revPBE run on NiSi2 [Fm-3m], (110) surface, 7.6 Å film finished: electron work function = 4.42 eV; vs lab value: NiSi2 (Fm-3m): work function 5.03 eV
PBE run on (110)-oriented delta-titanium(II) hydride surface [Fm-3m], thickness t = 4.7 Å finished: average DOS within approximately ±0.2 eV of the Fermi level = 0.576 states/eV per atom
PBE run on (111)-oriented cubic disilver oxide surface [Pn-3m], thickness t = 5.6 Å finished: ionization energy = 5.42 eV
PBE run on SrAg2Si2 [I4/mmm] finished: lattice parameter a = 4.418 angstrom, cell parameter along the c axis = 10.52 angstrom, crystal density = 5.816 g/cm³, avg. NN distance rNN = 2.663 angstrom, minimum interatomic distance = 2.342 angstrom; vs lab value: a = 4.38, c = 10.48 Å (diffraction), density 5.94 g/cm³ (ThCr2Si2 type, X-ray density, X-ray diffraction)
PBEsol run on Al3InGaP3As2 [Pm] finished: me* = 0.14 mₑ
r2SCAN run on orthorhombic barium dichloride [Pnma], neutral missing Ba atom, 24-atom supercell, Cl-rich conditions finished: energy of formation = 1.13 eV
PBEsol run on CoAl3 [R-3m] finished: net magnetization = 0.13 μB/atom
PBEsol run on cadmoselite (cadmium(II) selenide), (11-20) slab, thickness t = 10.8 Å finished: electron affinity = 4.39 eV; vs lab value: CdSe (wurtzite, P63mc): electron affinity 4.95 eV (300 K)
HSE06 run on tritin tetranitride [P31c], Ga substitutional on Sn (site 1 of 2), 1 of 12 replaced finished: computed highest occupied to lowest unoccupied eigenvalue gap = 0.000 eV, largest local magnetic moment (spin contribution) = 0.287 μ_B
PBEsol run on PbSn2SSe2 [P-3m1], (10-10) surface, 3.6 Å film finished: avg. NN distance rNN = 2.650 angstrom, extent of the slab's atomic coordinates along the surface normal = 3.134 angstrom, minimum interatomic distance = 2.560 angstrom
PET-OMAD-S (machine-learned potential) run on Ga2Al3As2Sb3 [Cm] finished: formation energy per atom = -0.20 eV atom⁻¹
PBE+D3(BJ) run on SnGeO4, film with its surfaces parallel to the (100) planes, film thickness ca. 10 Å, Miller indices {110} referred to the underlying tetragonal lattice finished: electron affinity = 7.06 eV
PBE run on Sc2F3Br3, Se substituting for Br in a sheet, 1 in 12 finished: lattice parameter a = 6.203 angstrom, out-of-plane distance between the outermost atoms = 2.835 angstrom, doped-site bond distance d_avg, averaged over the 3 nearest neighbours = 2.819 angstrom, per-atom area change ΔA/A0 = -0.539 %
vdW-DF-cx run on HfZr3O8 [Immm], Pd substitutional on Zr (site 1 of 2), 1 of 6 replaced (remark: doubtful: it includes the strain energy of another functional's geometry) finished: substitution energy = 10.05 eV
PBE+D3 run on (10-11)-oriented SrAl2Si2 surface [P-3m1], thickness t = 9.8 Å finished: computed energy band gap = 0.00 eV
PBE run on (001)-oriented barium monosilicide surface [Cmcm], thickness t = 10.2 Å finished: electron work function = 2.53 eV
PW91 run on In2Ga2SSe3 [P3m1], Pb substituting for In (site 1 of 2), 12.5% Pb (remark: doubtful: the moment doesn't fit the electron count, so bands are partly filled on this k-mesh) finished: M_tot per cell = 0.666 μ_B, largest local magnetic moment (spin contribution) = 0.070 μ_B
PBEsol run on SnSi5Ge6 [P3m1], B substitutional on Si (site 2 of 5), 1 of 20 replaced (remark: doubtful) finished: M_tot per cell = 0.000 μ_B, largest local magnetic moment (spin contribution) = 0.000 μ_B
PBE run on (010)-oriented HfGeN2O surface [Cc], thickness t = 12.5 Å finished: computed direct gap Eg,dir = 1.733 eV
LDA run on (11-20)-oriented manganese bismuthide surface [P6_3/mmc], thickness t = 8.6 Å finished: net magnetization = 1.74 μB/atom
LDA run on CaMnFeAs2 [I-4m2], (100) surface, 3.8 Å film finished: computed energy band gap = 0.00 eV
PBEsol run on InAlGa4As6 [P3m1] finished: enthalpy of mixing ΔH_mix from the P3m1 end members InGa5As6 and InAl5As6 = 0.593 meV atom⁻¹
PBE run on AlI3O9 [P63] finished: average volume per atom = 14.8 A^3/atom
MACE-MPA-0 (machine-learned potential) run on (110)-oriented PdNi3 surface [Pmmm], thickness t = 4.1 Å finished: surface energy = 1.58 J m⁻²